Computed values

At the DFT (r2SCAN) level, L12 Pt3Mn (Pm-3m, No. 221) (remark: doubtful: it includes the strain energy of another functional's geometry) shows a formation energy of -0.52 eV per atom. According to DFT (PBEsol), ScZrHf2Si2Ge2 (Pm, No. 6) has a volume of 17.5 Å³ per atom. According to DFT (PBEsol), ordered PbSe0.5Te0.5 (Pmc2_1, No. 26) has a volume of 31.2 Å³ per atom. At the DFT (PBE) level, the (1 0 0) surface of HgTe (mercuric telluride) (I-4m2, No. 119) (5.9 Å film) shows a work function of 4.87 eV. In experiments on HgTe (F-43m), the work function is 5.9 eV. According to SCAN, a (001) film of SrSnP (about 9 Å thick (on the ordered crystal's own axes), with In for the outermost Sn) has an ionization potential of 4.93 eV. At the PBE+D3(BJ) level, a Sb-for-S substitution (SbS) (site 4 of 7) in ordered W0.5Mo0.5S1.75Se0.25 (Cm, No. 8) (1 in 14) (remark: doubtful: the moment doesn't fit the electron count, so bands are partly filled on this k-mesh) shows a net spin moment of the cell of 0.629 μB and a largest spin moment on one atom of 0.077 μB. According to DFT (PBEsol), diaspore (HAlO2) (Pnma, No. 62) has a volume of 7.3 Å³ per atom. Measurements on HAlO2 (Pnma) find a volume of 7.38 Å³/atom (diffraction). At the MACE-MPA-0 (machine-learned potential) level, the (11-20) surface of ordered MgS0.5Se0.5 (R-3m, No. 166) (5.6 Å film) shows a surface energy of 0.78 J/m². At the hybrid DFT (HSE06) level, the (0 0 1) surface of orthorhombic sodium tantalum oxide (Pnma, No. 62) (8.2 Å film) shows a calculated smallest direct gap of 3.818 eV. Experiment gives bulk NaTaO3 (perovskite, Pnma) a band gap of 4.0 eV (approximate). At the DFT (PBE) level, the (1 0 0) surface of NiTaSi2 (Pmn2_1, No. 31) (8.2 Å film) shows a surface energy of 1.15 J/m². At the rev-vdW-DF2 level, a freestanding sheet of Ge2Sc2Se5 (P-3m1, No. 164) (2 layers) shows a calculated band gap of 0.85 eV. At the WC level, a neutral vacant La site (VLa) in rhombohedral lanthanum oxyfluoride (R-3m, No. 166) (24-atom cell) shows a net spin moment of the cell of 3 μB and a largest spin moment on one atom of 0.715 μB. According to DFT (PBEsol), the (11-20) surface of AlAg (P-6m2, No. 187) (8.8 Å film) has a mean distance to the nearest neighbour of 2.688 Å, a distance between the film's outermost nuclei of 7.137 Å and a shortest distance between two atoms of 2.653 Å. According to rev-vdW-DF2, TiWSe2Te2 (P-6m2, No. 187) has a density of states within about 0.4 eV of the Fermi level of 0.549 states/eV per atom. At the DFT (PBE) level, the (11-20) surface of Al2CaSi2 (P-3m1, No. 164) (4.2 Å film) shows a mean distance to the nearest neighbour of 2.574 Å, a distance between the film's outermost nuclei of 2.441 Å and a shortest distance between two atoms of 2.472 Å. According to PBE+D3, the (10-11) surface of Sn4P3 (tetratin triphosphide) (R-3m, No. 166) (6.9 Å film) has a calculated band gap of 0.00 eV. At the DFT (PBEsol) level, Pd substituting for Ni in MnFeNi6 (Fm-3m) (1 in 24) shows a density of states within about 0.4 eV of the Fermi level of 0.856 states/eV per atom, a spin polarisation near the Fermi level of -23.54 %, a net spin moment of the cell of 39.22 μB and a largest spin moment on one atom of 3.120 μB. According to DFT (PBEsol), a neutral Mg-on-Ti antisite in Mg2TiSiO6 (R3) (40-atom cell) has a mean outward shift of the defect site's first shell of neighbours of 0.083 Å and a largest shift of a host atom of 0.108 Å. According to DFT (PBE), the (100) surface of rutile HfO2 (P42/mnm) (7.3 Å film) has an electron affinity of 3.80 eV. Measurements on HfO2 (phase not stated) find an electron affinity of 2.7 eV. At the r2SCAN+rVV10 level, tellurium-I shows a calculated widest gap near the Fermi level of 0.295 eV and a calculated gap between filled and empty levels of 0.295 eV. As measured, it has a band gap of 0.33 eV (hexagonal). According to DFT (PBE), ordered TiGa0.5Al0.5 (Pmmm, No. 47) (under +1% of biaxial strain in the (001) plane ({100} on the underlying tetragonal axes)) has a lattice constant a of 2.853 Å, a lattice constant b of 4.070 Å and a lattice constant c of 5.569 Å. According to RPBE, the (101) surface of PtS (P42/mmc) (15.3 Å film) has an electron affinity of 4.93 eV. According to DFT-LDA, a freestanding sheet of Mo3Se2STe3 (remark: doubtful) has a mean electron effective mass of 0.64 electron masses. According to DFT (PBEsol), a Sn-for-Ga substitution (SnGa) (site 2 of 2) in Al3Ga2InP6 (Cm, No. 8) (1 in 6) has a lattice constant a of 14.49 Å, a lattice constant b of 3.965 Å, a lattice constant c of 9.290 Å, a mean distance from the doped site to its 4 nearest neighbours of 2.545 Å and a change in volume per atom of 1.587 %.